Simulation summary

Mg3ZnO4 in Pm-3m, -1.5% uniaxial strain along [111]; rigid-ion Morse (force field); volume 9.3 Å³/atom
ordered Sn0.1Si0.9 in No. 82; DFT-LDA; volume 20.6 Å³/atom
PdFe in No. 221; MEAM (force field) (remark: not the ground state); volume 13.1 Å³/atom
rock-salt ZnO in Fm-3m; GGA-PBEsol; volume 9.8 Å³/atom; vs experiment: ZnO (P63mc): volume = 11.90 Å³/atom (298 K, diffraction)
InKRb2F6 in No. 225, under biaxial strain of +3.6% in the (001) plane; SevenNet-l3i5 (machine-learned potential); volume 21.4 Å³/atom; vs experiment: unstrained InKRb2F6 (Fm-3m): volume = 18.78 Å³/atom (298 K, diffraction)
AlB2-type ZrB2 in P6/mmm; PET-OMat-S (machine-learned potential); volume 10.3 Å³/atom; vs experiment: volume = 10.18 Å³/atom (diffraction)
ordered Ge0.75Si0.25 in No. 156; GGA-PBEsol; volume 22.2 Å³/atom
ZrHfGeSiO8 in No. 82, under biaxial strain of -1.6% in the (001) plane; PET-MAD-S 1.6+D3(BJ) (machine-learned potential); volume 9.8 Å³/atom